Calculated properties

vdW-DF3-opt1 gives CsRbOsO4 [I-4] a V/N of 25.4 Å3/atom.

r²SCAN predicts that B2Al2P3Sb [Cm] has a V/N of 17.6 Å3/atom.

rigid-ion Morse (force field) predicts that ordered Mg0.5Zn0.5O [Cm] has a V/N of 11.8 Å3/atom.

HSE06 predicts that AgAuGeO2 [C2/c] has a V/N of 16.5 Å3/atom.

PET-OMAD-S (machine-learned potential) predicts that Zr6FeGaSn [P-6] (biaxial ε∥ = -3%, (0001) plane) has a V/N of 19.7 Å3/atom.

LDA gives MgAl2GeO6 [P-3m1] (biaxial ε∥ = -2.4%, (0001) plane) a V/N of 10.0 Å3/atom.

r²SCAN gives MoCo4Cu [I422] a V/N of 12.5 Å3/atom.

MACE-MPA-0 (machine-learned potential) predicts that CeCu2Si2 [I4/mmm] (at 8 GPa) has a V/N of 15.5 Å3/atom. As measured, CeCu2Si2 (I4/mmm) at ambient pressure has a volume of 16.59 Å³/atom (198 K, diffraction).

AM05 predicts that La2YScO6 [P-6m2] has a V/N of 19.4 Å3/atom.

PBEsol predicts that Hf5C3P2 [R-3m] has a V/N of 14.3 Å3/atom.

PBEsol predicts that Ca2AuGaSe4 [I-42m] has a V/N of 29.0 Å3/atom.

WC predicts that ordered NiS0.5Se0.5 [Cmmm] has a V/N of 17.1 Å3/atom.

SevenNet-l3i5 (machine-learned potential) predicts that Ca2CdH6 [I4/mmm] (remark: doubtful: it relaxed to a cell whose proportions differ from the given one's by over 8%) has a V/N of 11.6 Å3/atom.

MACE-MPA-0 (machine-learned potential) gives Mn3Pt4Ni [Cmmm] (uniaxial [100] strain of +1.2%) a V/N of 14.6 Å3/atom.

MACE-MPA-0 (machine-learned potential) gives cubic RbCdCl3 [Pm-3m] a V/N of 29.7 Å3/atom. When RbCdCl3 (Pnma) is measured, the volume is 26.90 Å³/atom (diffraction).

r²SCAN predicts that YIn3AlN5 [R3m] has a V/N of 15.1 Å3/atom.

PET-OMat-S (machine-learned potential) gives ordered CrTa0.5Nb0.5C2 [P2/m] a V/N of 10.1 Å3/atom.

HSE06 gives CaCuCl4 [I4/mcm] a V/N of 23.2 Å3/atom.

PET-OMat-S (machine-learned potential) predicts that Mn3Al [P4/mmm] has a V/N of 11.8 Å3/atom.

r²SCAN predicts that Pt6Te5S [R32] has a V/N of 21.1 Å3/atom.

MACE-MPA-0 (machine-learned potential) predicts that Hf3Sn5C4S2O2 [Pm] (remark: doubtful: it relaxed to a cell whose proportions differ from the given one's by over 8%) has a V/N of 17.5 Å3/atom.

r²SCAN predicts that Ti2CoPd2Si4 [P-3m1] (-0.8% uniaxial strain along [11-20]) has a V/N of 15.4 Å3/atom.

PBEsol predicts that NiIn5 [P4/mmm] has a V/N of 22.0 Å3/atom.

LDA gives CrIrTe [Cmcm] (at 4 GPa) a V/N of 18.1 Å3/atom.